Formula, Symmetry, Case, lab value, Method, Remark, Result
β-Ni2P2Th, -, -, -, DFT-PBEsol, -, min. optical phonon freq. at Γ (imag. as negative) 43.72 cm-1
CO8Si3, No. 65, -, -, GW (G0W0 from PBE), -, calculated electronic band gap 4.15 eV
chromium nitride, No. 194, -, -, AM05, doubtful, density of states N(E) averaged over approximately EF ± 0.2 eV 0.735 states/eV per atom; average Fermi velocity 3.519 10⁵ m/s
GeMoSi, No. 107, "+4.5% uniaxial strain along [110], other dimensions held", -, DFT-PBE, -, average nearest-neighbor distance 2.633 Å; shortest Mo–X distance (X in the first shell) 2.643 Å; longest Mo–neighbour distance in the first coordination sphere 2.777 Å
AlGaP2, No. 115, -, -, GFN1-xTB (tight binding), -, volume per atom 21.9 Å^3/atom
Co7Ge2Si2, No. 156, -1% biaxial strain in the (10-10) plane, -, DFT (LDA), -, unit-cell parameter c 9.534 Å; ρ_calc 8.439 g cm⁻³; average nearest-neighbor distance 2.250 Å; shortest Si–X distance (X in the first shell) 2.207 Å; longest Si–neighbour distance in the first coordination sphere 2.580 Å; perpendicular strain ε⊥ along the (10-10) normal 1.091 %
cuprite cuprous oxide, -, -, hole mass 0.58 m_e (cyclotron resonance), r2SCAN+D4, -, harmonic mean of the directional hole effective masses 0.493 m₀
germanium dioxide, No. 15, "+1.6% biaxial strain in the (001) plane, other dimensions held", -, DFT-PBE, -, electron band mass 0.48 m₀
lithium chromium titanate, No. 74, -, -, DFT-PBEsol, -, longest Cr–neighbour distance in the first coordination sphere 1.983 Å
tin dioxide, No. 227, -, "SnO2 (rutile, P42/mnm): highest zone-centre phonon 779.5 cm⁻¹ (powder, 80 K, Raman spectroscopy)", DFT (LDA), without LO-TO splitting, highest Γ-point phonon frequency 971 cm-1
AlInS3, No. 194, -, -, PBE+D3(BJ), -, E_f -0.88 eV atom⁻¹
Si6TaWZr, No. 3, -, -, DFT-PBEsol, -, volume per atom 14.5 Å^3/atom
3C-silicon carbide, -, -2.4% uniaxial strain along [001], -, RPBE, -, total energy per atom referenced to zero strain 6.022 meV/atom; uniaxial stress σ (positive in tension) -7.300 GPa
pyrite-type osmium disulfide, No. 205, -, "density 9.59 g/cm³ (erlichmanite (pyrite type), calculated from X-ray cell), a = 5.619 Å (cubic)", DFT-PBEsol, -, ρ_calc 9.576 g cm⁻³; average nearest-neighbor distance 2.281 Å; length of lattice vector a 5.609 Å; average S-site bond length (4 nearest neighbors) 2.319 Å
MgO4Zn3, No. 156, +4.5% uniaxial strain along [0001], "Mg0.25Zn0.75O (alloy, wurtzite, P63mc): band gap 3.8 eV (film, 300 K, optical absorption)", PBEsol0, -, calculated electronic band gap 3.40 eV
HfSi8Ta2Ti, No. 6, -, -, revPBE, -, density of states N(E) averaged over approximately EF ± 0.4 eV 0.407 states/eV per atom
SSe3SnTi, No. 156, -, -, PET-MAD-S 1.6+D3(BJ) (machine-learned potential), -, Hill-averaged shear modulus GH 23.42 GPa; E_VRH 58.58 GPa; elastic constant C11 115.8 GPa; elastic constant C12 31.56 GPa; elastic constant C13 12.29 GPa; elastic constant C33 47.93 GPa
Pb2ZrNbO6, P4/mmm, -, -, DFT-PBE, -, density of states N(E) averaged over approximately EF ± 0.2 eV 0.349 states/eV per atom
As2STe2, No. 12, +2.4% biaxial strain in the (100) plane, -, PET-OMat-S+D3(BJ) (machine-learned potential), -, total energy per atom referenced to zero strain 6.543 meV/atom; mean in-plane stress (negative in compression) 1.666 GPa
AlAsIn4P4, No. 44, -, -, PBE+D3(BJ), -, electron band mass 0.07 m₀
Al2As2GaP, No. 156, -, -, PET-OMAD-S (machine-learned potential), -, volume per atom 22.0 Å^3/atom
FeNaO6Sn2, No. 15, -, -, DFT-PBEsol, not the ground state, highest spin moment of any atom 3.978 μB
Cu3Au-type TiZn3, -, +2% uniaxial strain along [110], -, DFT-PBEsol, -, ρ_calc 7.048 g cm⁻³; average nearest-neighbor distance 2.711 Å; shortest Zn–X distance (X in the first shell) 2.711 Å; longest Zn–neighbour distance in the first coordination sphere 2.780 Å; strain averaged over the two transverse directions -0.761 %
cubic CsPbBr3, Pm-3m, "+3% uniaxial strain along [110], other dimensions held", -, GW (G0W0 from PBE), -, calculated direct band gap 2.429 eV
AlCoCuW, No. 99, +2% uniaxial strain along [100], -, DFT (r2SCAN), -, density of states N(E) averaged over approximately EF ± 0.2 eV 0.501 states/eV per atom; average Fermi velocity 3.987 10⁵ m/s; total energy per atom referenced to zero strain 3.222 meV/atom; uniaxial stress σ (positive in tension) 3.927 GPa
K2PtCl6-type rubidium hexachlorozirconate, -, -, -, DFT (r2SCAN), -, E_f -2.27 eV atom⁻¹
AlBN3Sc, No. 156, on the lattice of GaAlBN3, -, r2SCAN0, -, calculated direct band gap 5.295 eV
In2Sb2SeTe5, No. 8, -, -, DFT (LDA), -, E_f -0.14 eV atom⁻¹
2H delafossite copper indium oxide, -, -, -, r2SCAN+rVV10, -, calculated direct band gap 1.211 eV
Ge2Si4W3, No. 42, -1.6% biaxial strain in the (010) plane, -, DFT-PBEsol, -, density of states N(E) averaged over approximately EF ± 0.2 eV 0.102 states/eV per atom; total energy per atom referenced to zero strain 13.20 meV/atom; mean in-plane stress (negative in compression) -9.777 GPa
tantalum pentoxide, No. 59, -2% biaxial strain in the (100) plane, unstrained Ta2O5 (phase not stated): density 8.2 g/cm³ (printed as specific gravity), DFT-PBE, -, length of lattice vector a 3.926 Å; lattice constant b 12.86 Å; unit-cell parameter c 3.827 Å; ρ_calc 7.593 g cm⁻³; average nearest-neighbor distance 1.936 Å; shortest O–X distance (X in the first shell) 1.899 Å
rhombohedral barium titanate, -, +4.5% shear strain between [0001] and [11-20], -, rigid-ion Morse (force field), doubtful, total energy per atom referenced to zero strain 6.164 meV/atom; σ_shear 3.425 GPa